Computed values

crystal & symmetry & system & theory & remark & result & lab value \\
\hline
WLi$_2$O$_4$-IV & - & - & DFT-PBEsol & - & formation enthalpy -2.3 eV/atom & WLi2O4 (hexagonal, R-3): formation enthalpy -1603.7 kJ/mol (298 K) \\
intermetallic RuCuZn$_2$ & #166 & - & DFT-HSE06 & - & calculated E$_{gap}$ 0.0 eV & - \\
intermetallic Pt$_4$Ni$_3$Pd$_3$Cu$_2$ & #139 & - & DFT-HSE06 & doubtful & formation enthalpy -0.2 eV/atom & - \\
silver cobalt iridium telluride (Ag$_4$Co$_3$IrTe$_8$) & #166 & - & MACE-MPA-0 (machine-learned potential) & - & formation enthalpy -0.1 eV/atom & - \\
PdAu3Sn6 & P3m1 & - & PET-OMat-S (machine-learned potential) & - & bulk modulus K 67 GPa & - \\
cesium thallium antimonide (Cs$_2$TlSb) & #11 & (010) surface, 4.7 Å thick film & DFT (LDA) & doubtful: it includes the strain energy of another functional's geometry & E$_{surf}$ 0.2 J/m² & - \\
Heusler AlCo$_2$Nb & - & neutral antisite niobium on the cobalt sublattice (Nb$_{Co}$), 32-atom supercell & DFT-PBEsol & doubtful & spin polarization around the Fermi energy 10.24 % & - \\
intermetallic Pd$_2$CuSn$_4$ & #12 & - & DFT-r2SCAN & - & unit-cell parameter c 9.429 angstrom; theoretical density 8.580 g/cm^3; average nearest-neighbor distance 2.668 angstrom; average distance between Pd and its 8 nearest neighbours 2.751 angstrom & - \\
intermetallic BaMg$_6$Zn$_4$ & #187 & - & DFT-HSE06 & - & V/N 22 Å³ per atom & - \\
TaZr$_2$C$_2$N & #156 & silicon dopant on a carbon site (Si$_{C}$) (next to 3 Ta and 3 Zr), substituted fraction x = 1/8 & optB88-vdW & - & electronic density of states near the Fermi level (within about 0.4 eV) 0.260 states/eV per atom & - \\
Cu$_2$GeSSe$_2$ & #44 & - & PET-MAD-S 1.6 (machine-learned potential) & - & lowest zone-centre optic mode frequency (negative when imaginary) 59.90 cm⁻¹ & - \\
hafnium vanadium molybdenum oxide (HfV$_2$MoO$_6$) & #146 & - & DFT-PBEsol & - & largest atomic spin magnetic moment 1.698 Bohr magnetons & - \\
scandium thallium indium selenide (Sc$_4$Tl$_3$InSe$_8$) & #166 & - & DFT-r2SCAN & - & formation enthalpy -1.4 eV/atom & - \\
Lu2Ge2O7 & C2/m & - & MACE-MPA-0 (machine-learned potential) & - & V/N 14 Å³ per atom & Lu2Ge2O7 (P41212): volume 12.43 Å³/atom (diffraction) \\
Ni3Ge & I4/mmm & (100) surface, 9.0 Å film & DFT (LDA) & doubtful: it includes the strain energy of another functional's geometry & E$_{surf}$ 2.4 J/m² & - \\
calcium copper oxide (CaCuO$_2$) & #63 & (001) surface, 5.7 Å thick film & r²SCAN+D3(BJ)-ATM & - & electron work function 3.6 eV & - \\